Nb₂MoVO₈ [Cmm2, no. 35]
functional: PBEsol
remark: not the ground state
volume: 11.0 Å³/atom

HfSiC₂ [Cm, no. 8]
functional: PET-MAD-S 1.6 (machine-learned potential)
formation energy: -0.40 eV/atom

NiCu [P4/nmm, no. 129]
functional: PBEsol
volume: 10.8 Å³/atom

ordered Sn₀.₇₅Si₀.₂₅C [P-43m, no. 215], (001) plane strained biaxially by -1.6%
functional: HSE06@PBE
theoretical smallest direct gap: 2.362 eV

h-LuFeO₃ [P6₃cm, no. 185], uniaxially strained by -2.4% along [0001], zero transverse strain
functional: PBE
theoretical band gap: 0.00 eV
experiment: LuFeO3 (P63cm): optical gap = 2.0 eV (give or take 0.1, taking the gap as direct, at an unstated temperature, by optical absorption, on a film)

rock-salt CdTe [Fm-3m], on the lattice of HgTe
functional: PBEsol
elastic constant C44: 15.05 GPa
Poisson's ratio (Hill average): 0.333
longitudinal speed of sound in a polycrystal: 3.386 km/s
transverse speed of sound in a polycrystal: 1.694 km/s
elastic Debye temperature: 188.2 K
experiment: unstrained CdTe (F-43m): longitudinal speed of sound = 3.08 km/s; unstrained CdTe (sphalerite, F-43m): Debye temperature = 164 K (0 K); unstrained CdTe (zincblende, F-43m): Poisson's ratio = 0.41, transverse speed of sound = 1.7 km/s (300 K)

TlYS₂ [R-3m, no. 166], using the TlBiS₂ cell parameters
functional: r2SCANh
theoretical band gap: 2.32 eV

ordered Ge₀.₂₅Si₀.₇₅O₂ [Cmmm, no. 65]
functional: PBEsol
lattice constant a: 5.991 Å
lattice constant b: 6.037 Å
lattice constant c: 5.468 Å
density: 4.784 g/cm³
mean distance to the nearest neighbour: 1.781 Å
shortest distance from Ge to its first shell of neighbours: 1.859 Å

WNb₂VO₈ [Pmmm, no. 47]
functional: PBEsol
net magnetic moment: 0.19 μB/atom

ordered ReW₀.₅Mo₀.₅O₆ [P4mm, no. 99], (001) plane strained biaxially by +1.6%
functional: PBEsol
lattice constant a: 5.401 Å
lattice constant c: 7.518 Å
density: 6.392 g/cm³
mean distance to the nearest neighbour: 1.880 Å
shortest distance from W to its first shell of neighbours: 1.891 Å
longest distance from W to its first shell of neighbours: 1.928 Å

ordered TiCl₁.₅Br₁.₅, free-standing 2D crystal, under an in-plane biaxial strain of +2%
functional: HSE06
net magnetic moment: 0.25 μB/atom

Heusler Co2FeGe [Fm-3m]
functional: PW91
net magnetic moment: 1.37 μB/atom
experiment: net moment = 1.44 μB/atom

TaVS5 [C2/m]
functional: PBE
density: 3.301 g/cm³
mean distance to the nearest neighbour: 2.241 Å
lattice constant a: 9.495 Å
lattice constant b: 8.006 Å
lattice constant c: 10.44 Å
β of the conventional cell: 96.01 °

W₂MoO₉ [Cmmm, no. 65], (001) plane strained biaxially by +0.5%
functional: PBE
lattice constant a: 7.497 Å
lattice constant b: 12.96 Å
lattice constant c: 3.827 Å
density: 5.429 g/cm³
mean distance to the nearest neighbour: 1.918 Å
shortest distance from Mo to its first shell of neighbours: 1.914 Å

Cs2SnICl5 [I4mm], +3% biaxial strain in the (100) plane, other dimensions held
functional: PBE
hole mass (harmonic mean over directions): 1.442 m_e
energy relative to the unstrained cell: 2.670 meV/atom
mean in-plane stress, positive in tension: 0.442 GPa

ZnGeN2 [R3m]
functional: r2SCAN
bulk modulus: 167 GPa

SnCuPF [P4/mmm, no. 123]
functional: PET-MAD-S 1.6 (machine-learned potential)
volume: 17.4 Å³/atom

PbTe [P63/mmc]
functional: GFN1-xTB (tight binding)
volume: 37.8 Å³/atom
experiment: PbTe (Fm-3m): volume = 33.36 Å³/atom (120 K, diffraction)

TaNbN2 [Pmm2]
functional: optB86b-vdW
remark: doubtful: it includes the strain energy of another functional's geometry
formation energy: -1.38 eV/atom

BaHfPBi [R3m, no. 160]
functional: PBE
formation energy: -0.78 eV/atom

ordered W₀.₅Mo₀.₅Se₀.₂₅Te₁.₇₅ [P3m1, no. 156]
functional: rev-vdW-DF2
formation energy: -0.20 eV/atom

Ti4C3N [R-3m]
functional: SCAN
remark: doubtful: it includes the strain energy of another functional's geometry
formation energy: -1.30 eV/atom

V2ZrSi2 [I4/mmm]
functional: PBEsol
volume: 14.9 Å³/atom

ordered CdIn₀.₅Al₁.₅O₄ [Cm, no. 8]
functional: PBEsol
lattice constant a: 18.00 Å
lattice constant b: 3.201 Å
lattice constant c: 5.587 Å
density: 5.695 g/cm³
mean distance to the nearest neighbour: 1.948 Å
β of the conventional cell: 96.48 °